With hybrid DFT (HSE06), we obtain for the (001) surface of triclinic yttrium cobalt bromide Y6CoBr10 [P-1] (8.4 Å film) a max. atomic spin moment m_s of 1.071 μ_B.

With rVV10, we obtain for a two-dimensional crystal of orthorhombic copper germanate (1 layer) (remark: not the ground state) a max. atomic spin moment m_s of 0.623 μ_B.

Calculations on rhombohedral sodium chromium hydride Na3CrH6 [R-3] with PBEsol+SOC yield a max. atomic spin moment m_s of 2.835 μ_B and a maximum magnitude of the site-projected orbital moment of 0.015 μ_B.

Calculations on LiMnBO3 [P-6] with r²SCAN+rVV10 (remark: not the ground state) yield a max. atomic spin moment m_s of 4.282 μ_B.

With DFT (r2SCAN), we obtain for huntite-type Al3DyB4O12 a max. atomic spin moment m_s of 4.907 μ_B.

Calculations on the (10-10) surface of trigonal barium vanadium cobalt oxide BaV2CoO8 [P-3] (13.4 Å film) with r²SCAN+rVV10 yield a max. atomic spin moment m_s of 0.805 μ_B.

With r²SCAN-L, we obtain for Fe3B7O13Cl [R3c] a max. atomic spin moment m_s of 3.604 μ_B.

Calculations on a two-dimensional crystal of monoclinic nickel bismuth fluoride NiBi2F8 [C2/m] (2 layers) with r²SCAN+rVV10 (remark: not the ground state) yield a max. atomic spin moment m_s of 1.756 μ_B.

Calculations on MgCdCoAs2O8 [P1] with HSEsol yield a max. atomic spin moment m_s of 2.724 μ_B.

Calculations on Ni3V2O8 [Cmce] with optB88-vdW yield a max. atomic spin moment m_s of 1.509 μ_B. In the lab, Ni3V2O8 (Cmce) shows an ordered moment of 2.4 μB (single crystal, for Ni, 0.1 K, single-crystal neutron diffraction).

With SOGGA, we obtain for rhombohedral potassium holmium sulfide KHoS2 [R-3m] (remark: not the ground state) a max. atomic spin moment m_s of 3.781 μ_B.

Calculations on the (11-20) surface of trigonal potassium manganese vanadium fluoride KMnVF6 [P312] (8.2 Å film) with r²SCAN+rVV10 yield a max. atomic spin moment m_s of 4.412 μ_B.

Calculations on a two-dimensional crystal of trigonal cobalt bromide [P-3m1] (4 layers) with hybrid DFT (HSE06) yield a max. atomic spin moment m_s of 2.651 μ_B.

With HLE17, we obtain for the neutral Ge vacancy (site 1 of 2) in tetragonal ScGe2TaO8 [I-4m2] (24-atom cell) (remark: doubtful: differences from other cells or methods may come from unequal k-meshes, smearings or other settings) a max. atomic spin moment m_s of 0.769 μ_B.

With hybrid DFT (HSE06), we obtain for the (11-20) surface of rhombohedral Fe2CoNi intermetallic [R3m] (7.4 Å film) a max. atomic spin moment m_s of 3.320 μ_B.

With WC, we obtain for the (10-10) surface of hexagonal rubidium nickel tribromide [P63/mmc] (18.8 Å film) (remark: not the ground state) a max. atomic spin moment m_s of 1.376 μ_B.